Simulation summary

PBE predicts that monoclinic LiMn$_{2}$N$_{2}$F$_{2}$ (Cm, #8) (ε$_{biax}$ = +1% in the (001) plane) (remark: not the ground state) has a largest local spin magnetic moment μ$_{spin}$ of 3.764 Bohr magnetons, a strain energy per atom of 1.085 meV/atom and an average in-plane stress (σ$_{xx}$ + σ$_{yy}$)/2 (tensile > 0) of 1.818 GPa.

r2SCAN gives orthorhombic Ba$_{3}$VF$_{10}$ (Cmcm, #63) a largest local spin magnetic moment μ$_{spin}$ of 1.030 Bohr magnetons.

r2SCAN predicts that hexagonal MgCdCr$_{3}$O$_{8}$ (P6$_{3}$mc, #186) has a largest local spin magnetic moment μ$_{spin}$ of 2.240 Bohr magnetons.

LDA+U gives monoclinic MnGeS$_{2}$ (C2/m, #12) a largest local spin magnetic moment μ$_{spin}$ of 4.386 Bohr magnetons.

LDA+U predicts that CdCrF4 (I4/mcm) has a largest local spin magnetic moment μ$_{spin}$ of 3.769 Bohr magnetons.

PBE predicts that orthorhombic ZrFeSi (Pnma, #62) has a largest local spin magnetic moment μ$_{spin}$ of 0.000 Bohr magnetons.

PBE+U gives SrMn3Ni4O12 (Im-3) a largest local spin magnetic moment μ$_{spin}$ of 3.900 Bohr magnetons.

HSE06 predicts that tetragonal Sr$_{2}$ZrRuO$_{6}$ (I4/m, #87) has a largest local spin magnetic moment μ$_{spin}$ of 1.508 Bohr magnetons.

rVV10 gives hexagonal MnNBr (P$\bar{6}$m2, #187) (remark: not the ground state) a largest local spin magnetic moment μ$_{spin}$ of 4.314 Bohr magnetons.

PBE+U predicts that RbK2MnF7 (P4/mbm, no. 127) has a largest local spin magnetic moment μ$_{spin}$ of 2.960 Bohr magnetons.

r2SCAN gives RbK2Ni3F9 (P6_3/mmc, no. 194) a largest local spin magnetic moment μ$_{spin}$ of 1.740 Bohr magnetons.

PBEsol predicts that AlVC2 (P3m1) (+1% uniaxial strain along [0001]) has a largest local spin magnetic moment μ$_{spin}$ of 0.206 Bohr magnetons, a strain energy per atom of 0.765 meV/atom and a uniaxial stress σ (positive in tension) of 2.404 GPa.

r2SCAN gives trigonal Na$_{2}$Mn$_{2}$Ga$_{2}$O$_{7}$ (P$\bar{3}$m1, #164) a largest local spin magnetic moment μ$_{spin}$ of 3.670 Bohr magnetons.

r2SCAN predicts that monoclinic KFeSn$_{3}$O$_{8}$ (Cm, #8) has a largest local spin magnetic moment μ$_{spin}$ of 4.140 Bohr magnetons.

PBEsol predicts that MnS (R-3m) (+0.8% biaxial strain in the (0001) plane) has a largest local spin magnetic moment μ$_{spin}$ of 4.054 Bohr magnetons, a strain energy per atom of 0.744 meV/atom and an average in-plane stress (σ$_{xx}$ + σ$_{yy}$)/2 (tensile > 0) of 1.084 GPa. In experiments on unstrained MnS (α, Fm-3m), the ordered moment is 5 μB (for Mn, 4.2 K).

PBEsol gives cubic Mg$_{3}$MnO$_{4}$ (Pm$\bar{3}$m, #221) (ε$_{biax}$ = -2% in the (001) plane) a largest local spin magnetic moment μ$_{spin}$ of 4.221 Bohr magnetons and an average in-plane stress (σ$_{xx}$ + σ$_{yy}$)/2 (tensile > 0) of -6.628 GPa.

r2SCAN gives monoclinic Li$_{2}$CoOF$_{3}$ (C2/m, #12) a largest local spin magnetic moment μ$_{spin}$ of 2.890 Bohr magnetons.

PBEsol gives cubic La$_{2}$V$_{2}$O$_{7}$ (Fd$\bar{3}$m, #227) a largest local spin magnetic moment μ$_{spin}$ of 1.010 Bohr magnetons.

HSE06 gives tetragonal Nd$_{2}$CuO$_{4}$ (I4/mmm, #139) (ε$_{biax}$ = -0.75% in the (001) plane) a largest local spin magnetic moment μ$_{spin}$ of 2.798 Bohr magnetons. In experiments on Nd2CuO4 (I4/mmm), the ordered moment is 1.3 μB (for Nd, roughly, at 0.4 K, by neutron scattering, on a single crystal).

r2SCAN predicts that KCoF3 (P4/mmm) (-3% uniaxial strain along [100]) (remark: doubtful: the cells may be in different spin or electronic states, so their differences needn't come from the stated change) has a largest local spin magnetic moment μ$_{spin}$ of 2.672 Bohr magnetons. In the lab, unstrained KCoF3 (P4/mmm) shows an ordered moment of 3.33 μB (powder, for Co, neutron diffraction).

mBJ predicts that rhombohedral Mn$_{2}$ZrTiO$_{6}$ (R3, #146) (ε$_{biax}$ = +1.2% in the (0001) plane) (remark: not the ground state) has a largest local spin magnetic moment μ$_{spin}$ of 4.587 Bohr magnetons.

r2SCAN gives monoclinic Mg$_{2}$NiAs$_{2}$O$_{8}$ (P2$_{1}$/c, #14) a largest local spin magnetic moment μ$_{spin}$ of 1.720 Bohr magnetons.

r2SCAN predicts that Li2FeCrF7 (Imm2) has a largest local spin magnetic moment μ$_{spin}$ of 3.730 Bohr magnetons.

PBE predicts that orthorhombic FeCoPd$_{4}$ (Pnma, #62) has a largest local spin magnetic moment μ$_{spin}$ of 3.110 Bohr magnetons.